Calculated properties

Calculations on TaNbO5 (Pm, #6) with PBE yield a formation energy from the elements of -2.77 eV/atom.

Calculations on NaY2CuS4 (Cmcm, #63) with PBE (remark: doubtful: it includes the strain energy of another functional's geometry) yield a formation energy from the elements of -1.64 eV/atom.

With LDA, we obtain for FeNi2Se4 (Fd-3m) a formation energy from the elements of -0.25 eV/atom.

With PBEsol, we obtain for ordered Ga0.875Al0.125Bi (P-4m2, #115) a formation energy from the elements of 0.06 eV/atom.

Calculations on scandium aluminate (ScAlO3) (Cm, #8) with LDA (remark: doubtful: it includes the strain energy of another functional's geometry) yield a formation energy from the elements of -3.51 eV/atom.

Calculations on Ti3MoCN3 (Amm2, #38) with PBEsol yield a formation energy from the elements of -1.35 eV/atom.

With MACE-MPA-0 (machine-learned potential), we obtain for FeNiB (Amm2, #38) a formation energy from the elements of -0.26 eV/atom.

With SevenNet-l3i5 (machine-learned potential), we obtain for CoNiGe2Si2 (R-3m, #166) a formation energy from the elements of -0.33 eV/atom.

With PBEsol, we obtain for Ba2ZrSnO6 (P4/mmm, #123) a formation energy from the elements of -2.87 eV/atom.

With r2SCAN, we obtain for GaAlN2 (Pmn21) (remark: doubtful: it includes the strain energy of another functional's geometry) a formation energy from the elements of -1.10 eV/atom.

With PBE, we obtain for Ag2ZnSiSe4 (P1) a formation energy from the elements of -0.35 eV/atom.

In experiments on KTaO3 (Pm-3m), the formation enthalpy is -1408 kJ/mol, or -2.919 eV/atom (perovskite, powder, calorimetry). With PW91, we obtain for cubic KTO a formation energy from the elements of -2.88 eV/atom.

Calculations on HfMoN2 (P-6m2, #187) with optB88-vdW yield a formation energy from the elements of -1.15 eV/atom.

Calculations on LaY2LuO6 (Pm) with PBE (remark: doubtful: it includes the strain energy of another functional's geometry) yield a formation energy from the elements of -3.51 eV/atom.

Calculations on Na2CdSiO4 (C2221, #20) with WC (remark: doubtful: it includes the strain energy of another functional's geometry) yield a formation energy from the elements of -2.03 eV/atom.

Experimentally, PbSe (Fm-3m) has a formation enthalpy of -24.6 kcal/mol (298 K). Calculations on rocksalt lead(II) selenide (Fm-3m, #225) with LAK (remark: doubtful: it includes the strain energy of another functional's geometry) yield a formation energy from the elements of -0.67 eV/atom.

Calculations on ScCrC2 (P63/mmc, #194) with PBE (remark: doubtful: it includes the strain energy of another functional's geometry) yield a formation energy from the elements of -0.41 eV/atom.

With LDA, we obtain for Pb7S5Te2 (C2/m) (remark: doubtful: it includes the strain energy of another functional's geometry) a formation energy from the elements of -0.50 eV/atom.

Calculations on Hf3Si3N8 (Imm2, #44) with PET-MAD-S 1.6 (machine-learned potential) yield a formation energy from the elements of -1.28 eV/atom.

Calculations on Li2PtPdZn4 (R-3m, #166) with PBEsol yield a formation energy from the elements of -0.54 eV/atom.

Calculations on HfTi3Si8 (C222) with vdW-DF-cx (remark: doubtful: it includes the strain energy of another functional's geometry) yield a formation energy from the elements of -0.60 eV/atom.

With PET-OMat-S (machine-learned potential), we obtain for Na3Ag2 (P4/mmm, #123) a formation energy from the elements of 0.01 eV/atom.

Calculations on Sm4FeIn (F-43m, #216) with PBE yield a formation energy from the elements of -0.16 eV/atom.

With PET-OMat-S (machine-learned potential), we obtain for ordered PbS0.5Se0.5 (P4/nmm, #129) (remark: doubtful: it includes the strain energy of another functional's geometry) a formation energy from the elements of -0.55 eV/atom.